nitratine (NaNO3) (R-3c), +1.5% biaxial strain in the (0001) plane
functional: DFT (PBE)
V/N: 13 A^3/atom
observed: unstrained NaNO3 (R-3c): volume = 12.48 Å³/atom (293 K, diffraction)

NaCl-type LaAs
functional: PET-MAD-S 1.6 (machine-learned potential)
V/N: 29 A^3/atom
observed: volume = 29.09 Å³/atom (diffraction)